formula; space group; system; method; remark; result; measured
La2P; Pnnm; -; PBEsol; -; E_form -0.94 eV per atom; -
AlB2P2As; I-4m2; +2% biaxial strain in the (001) plane, other dimensions held; SCAN; -; "ΔE vs. the undeformed cell 10.49 meV/atom; mean in-plane stress σ∥ (positive = tensile) 5.453 GPa"; -
TaNbCSe2; P3m1; -; BEEF-vdW; -; volume per atom 18.3 Å³ per atom; -
MoNi3; P63/mmc; -; optB86b-vdW; -; electronic DOS in a window of about ±0.2 eV centered on the Fermi energy 1.059 states/eV per atom; -
Ag2Au; I4/mmm; -; SCAN; -; volume per atom 17.0 Å³ per atom; -
ilmenite-type sodium manganese trichloride; -; -1.5% biaxial strain in the (11-20) plane; PBEsol+DMFT; -; "maximum dynamically screened moment of a d shell in the paramagnetic state 4.878 μ_B; max. d-shell μ_inst 4.890 μ_B"; -
CsRbSn2O3; R-3m; -1.6% biaxial strain in the (10-10) plane; PET-OMAD-S (machine-learned potential); -; wavenumber of the lowest-lying optical phonon at the Brillouin zone centre (negative if imaginary) 50.01 1/cm; -
IrInS; Pmn2_1; -; r2SCAN; -; calculated band gap Eg 0.58 eV; -
indium bismuthide; P4/nmm; -; WC; -; "electronic DOS in a window of about ±0.2 eV centered on the Fermi energy 0.271 states/eV per atom; ⟨vF⟩ 6.605 10⁵ m/s"; -
Sn2S2SeTe; P3m1; +1% uniaxial strain along [1-100]; rVV10; -; volume per atom 26.7 Å³ per atom; -
In2PSb; I-42d; -; HSE06; -; E_form -0.26 eV per atom; -
Mg3Zr2Ru; P4/mmm; -; r2SCAN; -; "electronic DOS in a window of about ±0.2 eV centered on the Fermi energy 0.888 states/eV per atom; intraband plasma frequency ωp (isotropic average) 3.974 eV; free-carrier plasma energy in the ab plane 4.577 eV; c-axis Drude plasma frequency 2.339 eV; direction-averaged ρλ 12.32 10⁻¹⁶ Ω m²; basal-plane ρλ 9.382 10⁻¹⁶ Ω m²"; -
Rb2SiGeH6; Pm; -; r2SCAN; -; volume per atom 18.6 Å³ per atom; -
Sc2TiAl; Fm-3m; -; PBEsol; -; volume per atom 19.6 Å³ per atom; -
HfZrGe; P4/nmm; -; PBEsol; -; electrical resistivity at 300 K 31.0 μΩ·cm; -
Ca2SiGe3O10; P-1; -; TM; doubtful: it includes the strain energy of another functional's geometry; alloy formation enthalpy from the C2/c parent compounds CaGe2O5 and CaSi2O5 21.81 meV/atom; -
CsKLi2Se2; P4mm; -; MACE-MPA-0 (machine-learned potential); -; volume per atom 27.8 Å³ per atom; -
Sn3SeS5; P3m1; -0.75% biaxial strain in the (0001) plane; rVV10; -; "ΔE vs. the undeformed cell 1.086 meV/atom; mean in-plane stress σ∥ (positive = tensile) -0.974 GPa"; -
Sc2RuNi; P4/mmm; at 10 GPa; vdW-DF3-opt2; doubtful; ⟨vF⟩ 3.956 10⁵ m/s; -
SnBr2; C2/m; at 2 GPa; rVV10; -; wavenumber of the lowest-lying optical phonon at the Brillouin zone centre (negative if imaginary) 34.50 1/cm; -
Fe4Al3Ge; Im-3m; -; MACE-MPA-0 (machine-learned potential); -; volume per atom 11.6 Å³ per atom; -
Hf2ZnIn; P4/mmm; -; r2SCAN; -; "a 3.051 angstrom; unit-cell parameter c 8.378 angstrom; density ρ 11.44 g/cc; mean nearest-neighbour distance 2.917 angstrom; average distance between Hf and its 12 nearest neighbours 3.024 angstrom"; -
Cd2Be2S3Se; Amm2; at 5 GPa; PBEsol; without LO-TO splitting; highest optical phonon frequency at Γ 575 1/cm; -
In3AlSb3As; Pmm2; -; PBEsol; -; θD^el 216.4 K; -
CdO; I4/m; -; PBEsol+D3; without LO-TO splitting; highest optical phonon frequency at Γ 556 1/cm; CdO (rocksalt, Fm-3m): highest zone-centre phonon = 262 cm⁻¹ (infrared measurements)
Nb2VRh; P4/mmm; +3% biaxial strain in the (001) plane; WC; -; volume per atom 15.9 Å³ per atom; -
Cu3Al; I4/mmm; -; HSE06; -; "electronic DOS in a window of about ±0.2 eV centered on the Fermi energy 0.245 states/eV per atom; ⟨vF⟩ 13.07 10⁵ m/s"; -
GaInS2; R3m; -; HSE06; -; calculated minimum direct energy gap 1.816 eV; -
Sc2ZrS4; Cmmm; -; PBEsol; -; θD^el 463.5 K; -
N-phase sodium niobate; -; -; r2SCAN; -; "direction-averaged lattice contribution to the thermal conductivity at 300 K 3.811 W m⁻¹ K⁻¹; 300 K lattice thermal conductivity (LTC) transverse to the c axis 3.725 W m⁻¹ K⁻¹; lattice thermal conductivity κL along c at 300 K 3.983 W m⁻¹ K⁻¹; directionally averaged lattice thermal conductivity at 300 K without isotope scattering 3.812 W m⁻¹ K⁻¹"; -
TiPd2; I4/mmm; +1% uniaxial strain along [100]; PBEsol; doubtful; ΔE vs. the undeformed cell -2.099 meV/atom; -
CaNi2Ga; P6_3/mmc; -; r2SCAN; -; "phonon contribution to the basal-plane electrical resistivity at 300 K 9.923 μΩ·cm; phonon-limited electrical resistivity ρc at 300 K 49.10 μΩ·cm; dimensionless electron–phonon coupling λel-ph 0.349; electron mean free path at 300 K 7.816 nm"; -